We ran MACE-MPA-0 (machine-learned potential) on Co<sub>3</sub>Ni [R-3m] (+3% biaxial strain in the (0001) plane) and found that its atomic volume is 11.4 Å^3/atom.

We ran DFT (PBEsol) on Mg2SiGeO6 [C2/m] and found that its atomic volume is 8.7 Å^3/atom.

When AsAu<sub>2</sub>GaSe<sub>4</sub> [I-4] is calculated with DFT (PBEsol), the atomic volume is 25.7 Å^3/atom.

We ran r2SCAN meta-GGA on MgMo<sub>5</sub>Te<sub>8</sub> [F-43m] and found that its atomic volume is 26.8 Å^3/atom.

When Ni<sub>7</sub>Ta [Fm-3m] (-3% uniaxial strain along [110]) is calculated with DFT (PBEsol), the atomic volume is 11.0 Å^3/atom.

We ran DFT (PBEsol) on Ba<sub>3</sub>MoSe<sub>6</sub> [C2/m] and found that its atomic volume is 29.5 Å^3/atom.

We ran DFT (PBEsol) on Ag<sub>2</sub>Au<sub>9</sub>Cu [Cmmm] and found that its atomic volume is 16.5 Å^3/atom.

When Co<sub>3</sub>CuZr<sub>8</sub> [C222] (-1% biaxial strain in the (010) plane) is calculated with DFT (PBEsol), the atomic volume is 17.6 Å^3/atom.

We ran SevenNet-l3i5 (machine-learned potential) on NaLiGeTeO6 [R3] and found that its atomic volume is 12.3 Å^3/atom.

We ran PET-OMat-S (machine-learned potential) on AlCo<sub>4</sub>GeMn<sub>2</sub> [P4/mmm] (+1.5% uniaxial strain along [001]) and found that its atomic volume is 11.7 Å^3/atom.

In the lab, GaF3 (R-3c) shows a volume of 11.77 Å³/atom (293 K, diffraction). When α-gallium fluoride is calculated with DFT (PBEsol), the atomic volume is 11.8 Å^3/atom.

When InHf3Bi5 [P6/mmm] is calculated with DFT (PBEsol), the atomic volume is 29.9 Å^3/atom.

When LiS<sub>2</sub>Sm [R-3m] is calculated with DFT (PBEsol), the atomic volume is 20.4 Å^3/atom.

We ran r2SCAN meta-GGA on AgAs<sub>2</sub>Na<sub>5</sub>S<sub>8</sub> [Pm] (-0.75% uniaxial strain along [010]) and found that its atomic volume is 25.6 Å^3/atom.

We ran PET-MAD-S 1.6 (machine-learned potential) on Mg<sub>2</sub>Se<sub>2</sub>TeZn [I-4m2] and found that its atomic volume is 27.3 Å^3/atom.

We ran BLYP on BrCl<sub>5</sub>Cs<sub>2</sub>KW [I4mm] and found that its atomic volume is 33.9 Å^3/atom.

When Zn6S5Se [P31m] is calculated with Stillinger-Weber (force field), the atomic volume is 20.5 Å^3/atom.

When MgZn3O4 [Pmc21] is calculated with DFT (PBEsol), the atomic volume is 11.9 Å^3/atom.

We ran DFT (PBEsol) on Y6Rh2Al5GaGe4 [Amm2] and found that its atomic volume is 19.2 Å^3/atom.

We ran DFT (PBEsol) on B<sub>13</sub>O<sub>2</sub> [R-3m] and found that its atomic volume is 7.3 Å^3/atom.

Measurements on Cs3AlF6 (Fm-3m) find a volume of 20.26 Å³/atom (diffraction). When cesium hexafluoroaluminate (Cs<sub>3</sub>AlF<sub>6</sub>) [Fm-3m] is calculated with SCAN+rVV10, the atomic volume is 19.3 Å^3/atom.

When Y3Co2Pb3 [C2/m] is calculated with MACE-MPA-0 (machine-learned potential), the atomic volume is 23.9 Å^3/atom.

We ran r2SCAN meta-GGA on Lu<sub>5</sub>Ni<sub>2</sub>Ru<sub>4</sub>Y [I4/mmm] and found that its atomic volume is 18.2 Å^3/atom.

We ran r2SCAN meta-GGA on V2Mn3CoSn2 [R3m] and found that its atomic volume is 13.2 Å^3/atom.